Experiment gives Al2Se3 (Cc) a volume of 24.63 Å³/atom (diffraction). DFT-r2SCAN gives aluminum selenide (R-3c, rhombohedral) a volume of 20.5 Å³/atom.
DFT-r2SCAN predicts that NaPt3O6 (Cmmm) has a volume of 11.6 Å³/atom.